First-principles data

When Ta_Ti in TiWSi4 (space group F222) (1 in 6) is calculated with PBEsol, the lattice constant a is 4.647 Å, the lattice constant b is 8.213 Å, the lattice constant c is 8.542 Å, the mean distance from the doped site to its 14 nearest neighbours is 2.817 Å and the change in volume per atom is 0.448 %. As measured, ScN (Fm-3m) has a = 4.505 Å (NaCl type) and a density of 4.2 g/cm³. When B1 ScN is calculated with PBE, the lattice constant a is 4.511 Å, the density is 4.266 g/cm³, the mean distance to the nearest neighbour is 2.256 Å and the mean distance from Sc to its 6 nearest neighbours is 2.256 Å. We ran PBEsol on P_Te (site 4 of 5) in Ge2BiSbTe5 (space group Cm) (1 in 20) and found that its lattice constant a is 13.44 Å, its lattice constant b is 6.011 Å, its lattice constant c is 9.448 Å, its mean distance from the doped site to its 5 nearest neighbours is 2.745 Å and its change in volume per atom is -1.663 %. When Cs_K (site 2 of 2) in KO3 (space group I4/mcm) (1 in 8) is calculated with PBE, the lattice constant a is 8.948 Å, the lattice constant c is 7.319 Å, the mean distance from the doped site to its 8 nearest neighbours is 3.106 Å and the change in volume per atom is 4.883 %. When YScSi2O7 (space group C2) is calculated with r²SCAN, the lattice constant a is 6.716 Å, the lattice constant b is 8.679 Å and the lattice constant c is 4.683 Å. We ran PBE+D3(BJ) on S_Se (next to 3 Mo) in TaMoSe4 (space group P-6m2) (1 in 16) and found that its lattice constant a is 3.343 Å, its lattice constant c is 12.62 Å, its mean distance from the doped site to its 3 nearest neighbours is 2.419 Å and its change in volume per atom is -0.724 %. When S_I (6-fold site) in KYF2I2 (space group R3m) (1 in 8) is calculated with PBE+D3(BJ), the lattice constant a is 4.103 Å, the lattice constant c is 33.10 Å, the mean distance from the doped site to its 6 nearest neighbours is 2.861 Å and the change in volume per atom is -1.274 %. In the lab, NiH (Fm-3m) shows a = 3.74 Å (NaCl type). When NiH (space group Fm-3m) is calculated with PBEsol, the lattice constant a is 3.670 Å, the density is 8.021 g/cm³, the mean distance to the nearest neighbour is 1.835 Å and the shortest distance between two atoms is 1.835 Å. When Zn_Al (next to 9 Al and 3 Nb) in NbMoAl10 (space group R-3) (2.5% Zn) is calculated with r²SCAN, the lattice constant a is 4.953 Å, the lattice constant c is 26.32 Å, the mean distance from the doped site to its 12 nearest neighbours is 2.802 Å and the change in volume per atom is -0.024 %. When ordered Sn0.125Ge0.875 (space group Amm2) is calculated with r²SCAN, the lattice constant a is 4.095 Å, the lattice constant b is 8.199 Å and the lattice constant c is 11.60 Å. In the lab, HfNCl (R-3m) shows a = 3.577, c = 27.711 Å (single crystal, single-crystal X-ray diffraction). We ran PBE+D3(BJ) on HfNCl (space group R-3m) and found that its lattice constant a is 3.564 Å, its lattice constant c is 27.56 Å, its density is 7.490 g/cm³, its mean distance to the nearest neighbour is 2.315 Å and its mean spacing of the layers is 9.186 Å. When In_Si in spinel Mg2SiO4 (1 in 4) is calculated with PBEsol, the lattice constant a is 8.245 Å, the mean distance from the doped site to its 4 nearest neighbours is 2.022 Å and the change in volume per atom is 6.354 %. Experimentally, CrO3 (Ama2) has a = 5.74 Å (oC16, on the paper's own axes). When CrO3 (space group Ama2) is calculated with PBE+D3(BJ), the lattice constant a is 5.750 Å, the lattice constant b is 8.450 Å and the lattice constant c is 4.787 Å. We ran PBEsol on Al_Si in Fe3Si (space group Fm-3m) (1 in 8) and found that its lattice constant a is 5.548 Å, its mean distance from the doped site to its 8 nearest neighbours is 2.443 Å and its change in volume per atom is 0.897 %. We ran PBE on Ti2Mo2C3Si (space group P63/mmc) and found that its lattice constant a is 3.075 Å and its lattice constant c is 22.82 Å. When NaAgCl2 (space group P3m1) is calculated with r²SCAN, the lattice constant a is 3.957 Å and the lattice constant c is 19.08 Å. We ran r²SCAN on Si_As in Ga2AlP2As (space group P3m1) (1 in 4) and found that its lattice constant a is 3.892 Å, its lattice constant c is 9.660 Å, its mean distance from the doped site to its 4 nearest neighbours is 2.405 Å and its change in volume per atom is -0.148 %. When Cd substituting for Na (site 4 of 6) in Na3WN3 (space group Cc) (1 in 12) is calculated with PBE, the lattice constant a is 13.88 Å, the lattice constant b is 11.16 Å, the lattice constant c is 6.341 Å, the mean distance from the doped site to its 4 nearest neighbours is 2.359 Å and the change in volume per atom is -0.003 %. In experiments on YSb (Fm-3m), a = 6.165 Å (diffraction) and the density is 5.97 g/cm³ (cubic). When NaCl-type YSb is calculated with PBE, the lattice constant a is 6.203 Å, the density is 5.862 g/cm³, the mean distance to the nearest neighbour is 3.102 Å and the mean distance from Sb to its 6 nearest neighbours is 3.102 Å. When Bi_Se (site 2 of 2) in γ-GaSe (space group R3m) (1 in 14) is calculated with PBE+D3(BJ), the lattice constant a is 3.824 Å, the lattice constant c is 23.46 Å, the mean distance from the doped site to its 3 nearest neighbours is 2.679 Å and the change in volume per atom is 1.439 %. We ran PBE on RuCo3Si4 (space group R3) and found that its lattice constant a is 6.384 Å and its lattice constant c is 7.873 Å. We ran PBE+D3(BJ) on TaSnS2Se2 (space group P3m1) and found that its lattice constant a is 3.575 Å and its lattice constant c is 11.86 Å. In experiments on FeCO3 (R-3c), a = 4.686, c = 15.383 Å (diffraction). We ran PBEsol on siderite (FeCO3) (space group R-3c) and found that its lattice constant a is 4.674 Å and its lattice constant c is 14.89 Å. When Pb4SnS3Te2 (space group Fmm2) is calculated with r²SCAN, the lattice constant a is 6.178 Å, the lattice constant b is 6.196 Å and the lattice constant c is 30.90 Å. We ran PBE on HfWCo2Si2 (space group Pmc21) and found that its lattice constant a is 3.685 Å, its lattice constant b is 7.048 Å, its lattice constant c is 6.204 Å, its density is 11.06 g/cm³, its mean distance to the nearest neighbour is 2.394 Å and its shortest distance between two atoms is 2.259 Å. We ran PBEsol on GaAlP2 (space group P3m1) and found that its lattice constant a is 3.846 Å, its lattice constant c is 6.333 Å, its density is 3.247 g/cm³, its mean distance to the nearest neighbour is 2.359 Å and its mean distance from P to its 4 nearest neighbours is 2.362 Å. We ran PBE+D3(BJ) on V substituting for W in WSeTe (space group P63mc) (under -1.5% of biaxial strain in the (0001) plane, 1 in 8) and found that its lattice constant a is 3.336 Å, its lattice constant c is 13.19 Å, its mean distance from the doped site to its 6 nearest neighbours is 2.571 Å and its change in volume per atom is -0.980 %. When Mn_Li in rhombohedral LiNbO3 (space group R3c) (1 in 8) is calculated with PBE, the lattice constant a is 5.210 Å, the lattice constant c is 14.02 Å, the mean distance from the doped site to its 6 nearest neighbours is 2.186 Å and the change in volume per atom is 1.048 %. We ran rev-vdW-DF2 on ordered PtS1.4Se0.6 (space group P3m1) and found that its lattice constant a is 3.641 Å and its lattice constant c is 24.65 Å. We ran PBEsol on ordered In0.5Al0.5As0.375Sb0.625 (space group Cm) and found that its lattice constant a is 7.551 Å, its lattice constant b is 4.360 Å and its lattice constant c is 28.66 Å. We ran PBE on GaIn5N6 (space group P3m1) and found that its lattice constant a is 3.524 Å and its lattice constant c is 17.17 Å. When S_As in ordered GaAs0.5Sb0.5 (space group P3m1) (25% S) is calculated with r²SCAN, the lattice constant a is 4.199 Å, the lattice constant c is 6.798 Å, the mean distance from the doped site to its 4 nearest neighbours is 2.524 Å and the change in volume per atom is 0.568 %.